First-principles data

We ran r2SCAN meta-GGA on La₆MoO₁₂ (R3̄, rhombohedral) and found that its calculated density is 6.139 g/cm³, its mean nearest-neighbour (NN) spacing is 2.188 Å, its unit-cell parameter a is 10.29 Å, its unit-cell parameter c is 9.929 Å and its mean La-site bond distance (CN = 6) is 2.454 Å. When Ta2Nb5 (C2/m) is calculated with SevenNet-0 (machine-learned potential), the atomic volume is 18.3 Å3/atom. In the lab, GeO2 (P42/mnm) shows a volume of 9.21 Å³/atom (diffraction). We ran DFT (PBEsol) on GeO₂ (Pnma, orthorhombic) and found that its atomic volume is 10.2 Å3/atom. We ran DFT (PBEsol) on CsRb3P2F10 (Pmm2) and found that its static dielectric constant is 8.1. We ran optB88-vdW on Na₂Li₂IrO₄ (C2/m, monoclinic) and found that its maximum local spin moment is 0.486 Bohr magnetons. We ran r²SCAN+D3(BJ) on Xe (Fmmm, orthorhombic) and found that its optical transition energy (median) is 10.88 eV and its total energy with respect to the body-centered cubic phase is 14.48 meV/atom. When KNp₂Te₆ (Immm, orthorhombic) is calculated with DFT (PBEsol), the formation enthalpy is -0.54 eV atom⁻¹. When K2CdGeSe3S (P2) is calculated with DFT (PBEsol), the electron effective mass is 0.45 m₀. In experiments on WB2 (P63/mmc), the volume is 8.91 Å³/atom (diffraction). We ran r2SCAN meta-GGA on omega-WB₂ and found that its atomic volume is 9.1 Å3/atom. We ran BEEF-vdW on Bi₃Sb₂Se₂ (C2/m, monoclinic) and found that its computed E_gap is 0.00 eV. As measured, unstrained VPt3 (I4/mmm) has a saturation moment per atom of 0.025 μB (4.2 K, high-field magnetization to 150 kOe). When D022 VPt3 (I4/mmm) (-1.5% biaxial strain in the (100) plane) is calculated with r2SCAN meta-GGA, the net magnetic moment μ is 0.25 Bohr magnetons per atom. When MgIn2SnO6 (P-3m1) is calculated with SCAN0, the lowest photon energy hν with α ≥ 10 μm⁻¹ is 3.898 eV, the R at 589 nm is 11.37 %, the RI at 589 nm is 2.018, the extinction coefficient at 589 nm is 0.000, the RI at 193 nm is 2.019 and the extinction coefficient at 193 nm is 0.521.